MACE-MPA-0 (machine-learned potential) run on HfO (space group P-62m), -3% uniaxial strain along [11-20] finished: volume = 12.5 Å³ per atom
OFR2 run on MoTaSnS6 (space group Cm) finished: density of states within about 0.2 eV of the Fermi level = 0.368 states/eV per atom
rev-vdW-DF2 run on In2ZrSe3 (space group P21/m), -1.2% biaxial strain in the (010) plane finished: energy relative to the unstrained cell = 1.630 meV/atom, mean in-plane stress, positive in tension = -0.783 GPa
HSE06+D3 run on C6H2Cl2O4 (space group P21/c) finished: volume = 12.7 Å³ per atom [experimental value: volume 12.31 Å³/atom (100 K, diffraction)]
rev-vdW-DF2 run on CO2 (space group R-3c), at 1 GPa finished: calculated smallest direct gap = 6.847 eV
rVV10 run on Pd2TeSeO6 (space group Cm), -1% uniaxial strain along [010] finished: volume = 15.0 Å³ per atom
PBEsol run on ordered MgGe0.5Si0.5P2 (space group I-4) finished: formation energy = -0.36 eV per atom
r2SCAN run on CaF2-type FeSi2, +1.5% biaxial strain in the (111) plane finished: density of states within about 0.2 eV of the Fermi level = 0.837 states/eV per atom, mean Fermi velocity = 4.193 10⁵ m/s, energy relative to the unstrained cell = 4.086 meV/atom, mean in-plane stress, positive in tension = 3.483 GPa
PET-OMat-S (machine-learned potential) run on La2Pt5Si2 (space group P4/mmm) finished: bulk modulus = 125 GPa
HSE06 run on NbRu5NiAl5 (space group I-4m2) finished: calculated band gap = 0.00 eV
PET-OMAD-S (machine-learned potential) run on MoPd (space group Pmma), +4.5% biaxial strain in the (100) plane finished: energy relative to the unstrained cell = 66.37 meV/atom, mean in-plane stress, positive in tension = 14.45 GPa
PBEsol run on Mn3PtPdNi7 (space group Pmmm) finished: lattice constant a = 3.644 Å, lattice constant b = 3.662 Å, lattice constant c = 10.49 Å, density = 10.41 g/cm³, mean distance to the nearest neighbour = 2.489 Å, shortest distance from Pd to its first shell of neighbours = 2.583 Å